First-principles data

Compound, Symmetry, Case, Method, Computed widest band gap in the vicinity of the Fermi level [eV], Computed HOMO-LUMO energy gap ΔEHL [eV], experiment
ordered Hf₀.₇₅Zr₀.₂₅O₂, "Amm2, orthorhombic", "neutral Hf monovacancy (site 1 of 2), 24-atom supercell", LAK, 3.984, 0.000, -
Na₄SeSO₈, "F222, orthorhombic", -, LDA, 3.725, 3.725, -
CaCdO2, P4/mmm, "neutral O vacancy (next to 4 Ca and 2 Cd), 32-atom cell", HSE06@PBE, 1.116, 1.116, "undoped Cd0.5Ca0.5O (alloy, Fm-3m): optical gap = 2.83 eV"
ZnMg₅O₆, "Cmmm, orthorhombic", -, vdW-DF-cx, 2.953, 2.953, -
SnTiS₄, "P3̄m1, trigonal", "Br replacing S (next to 3 Ti), -1.2% biaxial strain in the (0001) plane, 1/16 doping", LDA, 0.291, 0.000, -
cubic ZnS, -, "Br replacing S, dopant: Br, 6.25%", PBE, 2.007, 0.000, "undoped ZnS (sphalerite, F-43m): band gap = 3.6 eV (at Γ)"
Sn₂CdMgO₆, "Cm, monoclinic", -, HSE06+D3(BJ), 2.687, 2.687, -
SiGe, P1, -, r2SCAN, 0.819, 0.819, "Si0.5Ge0.5 (alloy, amorphous): optical gap = 1.43 eV (film, hydrogenated a-Si,Ge:H, about 50 at.% Ge, magnetron sputtered, Tauc plot)"
wurtzite ZnSe, "P6₃mc, hexagonal", "Cu replacing Zn, biaxial ε∥ = +2% on (0001), 5.56% Cu", PBEsol, 0.989, 0.000, "undoped ZnSe (wurtzite, P63mc): band gap = 2.8 eV (0 K, direct)"
Ge3SiO8, P2/m, "neutral Si-on-Ge antisite (site 2 of 2), 48-atom cell", r²SCAN+D3(BJ)-ATM, 3.219, 3.219, -
CaWO4, I41/a, -, RPBE, 4.003, 4.003, -
Ti2Ni2AlP, R3m, "neutral Ti vacancy (10-fold site), 24-atom cell", PBE, 0.277, 0.000, -